formula & symmetry & system & experiment & method & remark & result \\
\hline
CaC2 & I4/mmm & - & - & HSE06@PBE & - & calculated lowest direct band-gap energy E$_{dir}$ 3.656 eV \\
B32 NaIn & - & - & - & GGA-PBEsol & doubtful & resistivity ρ at 300 K 25.6 μΩ-cm \\
TaNbCN & Pmm2 & - & - & GGA-PBEsol & - & formation enthalpy -0.82 eV per atom \\
B1 ZnO & - & - & ZnO (P63mc): volume 11.90 Å³/atom (293 K, diffraction) & GGA-PBE & - & cell volume per atom 10.2 Å³/atom \\
β1-Cu$_{3}$Al & - & - & - & r²SCAN & - & cell volume per atom 12.1 Å³/atom \\
LiAuSn & P6$_{3}$/mmc & - & - & DFT-LDA & - & DOS within ~0.2 eV of E$_{F}$ 0.275 states/eV per atom \\
wurtzite AlN & P6$_{3}$mc & under 3 GPa & AlN (wurtzite, P63mc) at ambient pressure: band gap 6.2 eV (298 K) & PBE0@PBE & - & calculated band gap 6.31 eV \\
TaW & P4/nmm & 2 + 2 superlattice & - & DFT-LDA & - & calculated band gap 0.00 eV \\
NaHF$_{2}$ & R$\bar{3}$m & - & - & GGA-PBEsol & - & elastic stiffness coefficient c$_{33}$ 94.95 GPa; elastic stiffness coefficient c$_{44}$ 6.09 GPa; Poisson's ratio ν$_{H}$ in the Hill approximation 0.356; polycrystalline longitudinal elastic wave velocity v$_{l}$ 4.744 km s⁻¹; transverse acoustic velocity v$_{T}$ in polycrystalline form 2.244 km s⁻¹; Debye temperature (elastic) 327.5 K \\
LaAuSn & P6$_{3}$mc & - & a = 4.738, c = 7.863 Å (LiGaGe-type hexagonal, single crystal, 296 K, single-crystal XRD) & r²SCAN & - & theoretical density 9.537 g/cc; avg. NN distance r$_{NN}$ 2.940 angstrom; unit-cell edge length a 4.760 angstrom; lattice parameter c 8.067 angstrom; average nearest-neighbor distance at the 3-coordinate Sn site 2.809 angstrom \\
epsilon-ZrH$_{2}$ & I4/mmm & - & - & PET-OMAD-S (machine-learned potential) & - & Voigt–Reuss–Hill shear modulus 22.67 GPa; Hill-averaged Young's modulus 64.21 GPa; elastic stiffness coefficient c$_{11}$ 183.7 GPa; elastic stiffness coefficient c$_{12}$ 108.3 GPa; elastic stiffness coefficient c$_{13}$ 112.1 GPa; elastic stiffness coefficient c$_{33}$ 135.2 GPa \\
Au$_{2}$S & Pn$\bar{3}$m & biaxially strained by -1% in the (001) plane & unstrained Au2S (Pn-3m): volume 21.09 Å³/atom (diffraction) & r²SCAN & - & cell volume per atom 24.4 Å³/atom \\